Calculated properties

Q: What does r2SCAN+U give for CrCoBe2O4 [R-3m]?
A: The average volume per atom is 8.8 Å³/atom.

Task: estimate the r²SCAN result for Zn3Pt2Ba [P6/mmm].
Answer: average volume per atom 19.6 Å³/atom

Task: estimate the an optimally tuned hybrid with spin-orbit coupling result for AlHTe [Pmn21].
Answer: theoretical Eg 4.47 eV

Task: estimate the r²SCAN result for Bi2AgNa3O6 [C2].
Answer: signed distance to the hull of all other phases (positive above) 24 meV atom⁻¹

Q: What does r²SCAN give for V16Ta5Zr3 [P3m1]?
A: The E_form is -0.05 eV per atom.

Task: estimate the r²SCAN result for NiCo2O2(BO3) [P2/m].
Answer: average volume per atom 9.0 Å³/atom

Task: estimate the GGA-PBEsol result for lithium monosilicide [I41/a].
Answer: E_form -0.22 eV per atom
Experiment gives it a formation enthalpy of -36.61 kJ/mol (powder, 298 K).

Q: What does r2SCAN+rVV10 give for BHS2 [P21/c] (no spin)?
A: The E_form is -0.36 eV per atom.

Task: estimate the DD-r2SCANH result for MgF2·4H2O [I4/m].
Answer: theoretical Eg 10.88 eV

Q: What does r²SCAN give for GaCuMg [Pnma]?
A: The compression modulus is 82 GPa.

Q: What does r²SCAN give for TiMnN2 [Pna21]?
A: The E_form is -1.22 eV per atom.

Task: estimate the HSE result for Bi4SnZrCs4 [I222].
Answer: average volume per atom 49.5 Å³/atom